First-principles data

We ran r2SCAN+U on Al3CrO5(OH)2 (Cc, No. 9) (remark: the magnetic order is undecided) and found that its maximum local moment m_max is 2.46 Bohr magnetons, its μ_0M_s is 0.34 T and its ferromagnetic stabilization energy relative to the lowest competing magnetic order is 0.0 meV per magnetic atom.
We ran DFT (r2SCAN) on the Mn-Ni-Al compound MnNi6Al (Fm-3m, No. 225) and found that its maximum local moment m_max is 3.48 Bohr magnetons, its μ_0M_s is 0.82 T and its magnitude of the spin polarisation P at the Fermi energy is 22 %. In experiments on Mn0.5Al0.5Ni3 (alloy, Pm-3m), the saturation moment per atom is 0.465 μB (Spontaneous magnetisation extrapolated to 0 K).